How well do first-principles methods describe Lu3Al5O12 (Ia-3d)?

Lattice constant a: measured: 11.916 Å (single crystal); 11.906 Å (garnet); 11.917 Å (single crystal, undoped, X-ray diffraction) | calculated: HSE06 11.91 Å
C44: measured: 115 GPa | calculated: r2SCAN 119 GPa
C11: measured: 342 GPa | calculated: r2SCAN 343 GPa